Calculated properties

elemental silver (Im-3m)
functional: SevenNet-l3i5 (machine-learned potential)
average volume per atom: 18.2 Å^3/atom
expt.: Ag (Fm-3m): volume 17.05 Å³/atom (293 K, diffraction)

indium gallium zinc oxide (R3m), under biaxial strain of +2% in the (0001) plane
functional: r2SCAN
remark: doubtful
direction-averaged hole mass m_h (harmonic mean): 1.232 m₀

ordered Sn₀.₅Ge₀.₅S₂, sheet, with the lattice vectors of SnGeSe₄
functional: PBE
IP: 6.85 eV

Mg5HgO6 (C2/m)
functional: PBE
E_f: -2.21 eV/atom